[r²SCAN+D4] CsBe4As3 (P4/mmm): hole effective mass mh* harmonically averaged over directions = 0.278 m_0
[LDA] Zr3Bi2Sb (Cmcm), -1.5% uniaxial deformation along [010]: electronic density of states near the Fermi level (within about 0.4 eV) = 0.652 states/eV per atom
[r²SCAN+rVV10] PtTeSe4 (C2/m): Hill-averaged shear modulus GH = 16.32 GPa, Young's modulus (Voigt–Reuss–Hill average) = 42.41 GPa, ν_VRH = 0.300
[GGA-PBEsol] PdNiPtSi2 (Pmc21), +2.4% biaxial strain in the (100) plane: average volume per atom = 13.3 Å^3/atom
[GGA-PBEsol] Sr2FePbO6 (I4/m) (remark: not the ground state): calculated band gap Eg = 0.00 eV
[SCAN] CaLa2O4 (Fd-3m), on the lattice of CaLu2O4: calculated band gap Eg = 3.99 eV
[revTPSS] Pb2AlNbO6 (Fm-3m): average volume per atom = 12.1 Å^3/atom
[r²SCAN+D3(BJ)] NbMo3S7Se (P3m1): bulk modulus K = 58 GPa
[r²SCAN+D3(BJ)] C4H9N7 (P2_1/m): unit-cell parameter a = 6.959 Å, b = 6.680 Å, c = 7.628 Å, ρ_calc = 1.462 g cm⁻³, average nearest-neighbor distance ⟨dNN⟩ = 1.133 Å, lattice angle β of the conventional cell = 96.40 deg [measured: a = 7.004, b = 7.018, c = 7.719 Å (single crystal, 273.15 K, single-crystal X-ray diffraction, on the paper's own axes)]
[PBEsol+DMFT] VAu5Ag2 (I4/mmm): long-time d-shell moment in the paramagnet (maximum over sites) = 3.056 Bohr magnetons, largest equal-time local magnetic moment of any d shell = 3.290 Bohr magnetons
[HSE] Pb2Lu2O5 (P4/mmm), lattice fixed to that of Ba2Lu2O5: calculated band gap Eg = 1.41 eV
[MACE-MPA-0 (machine-learned potential)] La2Ni4ZnTl3 (P-4m2) (remark: without LO-TO splitting): top zone-centre optical mode = 222 1/cm